First-principles data

HfNiGeSi [Pmn21]; PET-OMat-S (machine-learned potential); mean atomic volume: 15.5 Å3/atom
clinopyroxene MgGeO3 [C2/c], (001) surface, 7.6 Å film; rigid-ion Morse (force field); surface formation energy: 1.70 J m-2
CuAu-I ordered InGaAs2 [P-4m2], Zn at the Ga position, 1 in every 8 substituted; vdW-DF (remark: doubtful: it includes the strain energy of another functional's geometry); ΔE_sub: 0.74 eV
FeNiB2 [Pmn21]; GGA-PBEsol; mean atomic volume: 7.7 Å3/atom
rubidium gallium fluoride RbGaF4, film with its surfaces parallel to the (100) planes, about 7 Å thick, orientation given in the ordered crystal's axes, with bromine in place of the outermost fluorine; HSE06@PBE; theoretical band-gap energy: 5.49 eV
iridium platinum silicide IrPtSi2 [P21/m], (010) surface, 3.6 Å thin film; GGA-PBE; DOS near EF (about ±0.2 eV): 0.527 states/eV per atom
Ga2AlP2As [P3m1], (11-20) surface, 4.0 Å film; PBEsol+D3 (remark: doubtful: it includes the strain energy of another functional's geometry); surface formation energy: 0.84 J m-2
HfSiSe [P4/nmm], neutral Si vacancy, supercell size: 24 atoms, reference: pure elements; MACE-MPA-0 (machine-learned potential) (remark: doubtful: it relaxed to a cell whose proportions differ from the given one's by over 8%); defect formation enthalpy ΔHf: 2.07 eV
intermetallic TaWMo2 [Cmm2]; GGA-PBEsol (remark: doubtful: it includes the strain energy of another functional's geometry); E_form: -0.07 eV atom⁻¹
cubic BN; HSE06@PBE; theoretical direct gap Eg,dir: 10.61 eV [lab value: BN (hexagonal (layered), P63/mmc): smallest direct gap = 6.42 eV (film, 300 K, photocurrent excitation spectroscopy)]
TiSiGe [P2/c], (001) surface, 6.0 Å film; r²SCAN; E_vac − EF: 4.74 eV
tetragonal Na3SbS4 [P-421c]; MACE-MPA-0 (machine-learned potential); mean atomic volume: 24.2 Å3/atom [lab value: volume = 23.39 Å³/atom (diffraction)]
alpha-PbO [P4/nmm], isolated sheet, 3L; DFT-LDA; IP: 4.51 eV
InGaPAs [Pm], Si at the As position (site 2 of 3), 1 in every 6 substituted; GGA-PBE; unit-cell parameter a: 5.945 Å; lattice parameter b: 4.064 Å; lattice parameter c: 12.37 Å; average distance from the dopant site to its 4 nearest neighbors: 2.529 Å; volume change per atom: -0.434 %
beta-PtI2 [P21/c]; GGA-PBE (remark: doubtful: it includes the strain energy of another functional's geometry); E_form: -0.18 eV atom⁻¹ [lab value: PtI2 (phase not stated): formation enthalpy = -17.15 kJ/mol (298 K)]
intermetallic Mn2Fe4CoNi [P4mm]; GGA-PBEsol; mean atomic volume: 11.0 Å3/atom
1T-TiS2, biaxially strained by +1% in the (0001) plane; HSE; theoretical largest energy gap near the Fermi level: 0.575 eV; theoretical gap between the highest occupied and lowest unoccupied levels: 0.575 eV [lab value: unstrained TiS2 (CdI2 type, P-3m1): band gap = 0.3 eV (single crystal)]
scandium indium nitride Sc3InN4 [Pmmm], Zn at the In position, 1 in every 4 substituted; GGA-PBE; ΔE_sub: 0.76 eV
indium gallium phosphide In3GaP4 [Amm2]; r²SCAN+D3(BJ); Debye temperature ΘD from the average sound velocity: 331.1 K
cotunnite-type ThS2, (001) surface, 12.8 Å thin film; PBE0; IP: 6.02 eV
CuO [P42/mmc], (101) surface, 5.1 Å film; PBE+U; E_vac − EF: 5.26 eV [lab value: CuO (C2/c): work function = 5.34 eV (photoelectric threshold of semiconductor, surface possibly not fully clean)]
chalcopyrite AgGaSe2 [I-42d], (110) surface, 4.2 Å thin film; PBEsol+D3; electron affinity χ: 3.78 eV
gallium sulfide GaS [P63mc], isolated sheet, 2L; r²SCAN+D3(BJ); me*: 0.50 mₑ
PtSeTe [P3m1], neutral Se-on-Pt antisite defect, supercell size: 27 atoms, reference: pure elements; MACE-MPA-0 (machine-learned potential) (remark: doubtful: it relaxed to a cell whose proportions differ from the given one's by over 8%); defect formation enthalpy ΔHf: 1.58 eV
Mo2S3Se [P21/m], sheet, 2 layers; HSE06@PBE; theoretical band-gap energy: 1.76 eV [lab value: Mo2S3Se (alloy, P63/mmc): optical gap = 1.79 eV (1 layer, photoluminescence)]
Al12P9Sb2As [Cm], neutral P vacancy (site 4 of 6), supercell size: 24 atoms, reference: pure elements; r²SCAN; defect formation enthalpy ΔHf: 4.61 eV
Ga6As5Sb [R3]; r²SCAN; E_form: -0.40 eV atom⁻¹
barium cadmium antimonide BaCd2Sb2 [P-3m1]; DFT-LDA (remark: doubtful); DOS near EF (about ±0.2 eV): 0.036 states/eV per atom
hafnium zirconium oxide HfZrO4 [P-4m2], neutral Zr vacancy, 24-site supercell; GGA-PBE; theoretical largest energy gap near the Fermi level: 3.276 eV; theoretical gap between the highest occupied and lowest unoccupied levels: 0.139 eV
rhombohedral Bi2Se3 [R-3m]; GGA-PBE (remark: doubtful: it includes the strain energy of another functional's geometry); E_form: -0.37 eV atom⁻¹ [lab value: formation enthalpy = -139.95 kJ/mol, or -0.2901 eV/atom]
6H-ZnS, (10-10) surface, 4.4 Å thin film; GGA-PBE; avg. NN distance rNN: 2.199 Å; slab thickness between the outermost nuclei: 3.959 Å; shortest interatomic distance: 2.085 Å
sodium cadmium sulfide Na2Cd3S4 [P-43m], Mg at the Na position (site 2 of 2), 1 in every 8 substituted; GGA-PBE (remark: doubtful: it includes the strain energy of another functional's geometry); ΔE_sub: 0.35 eV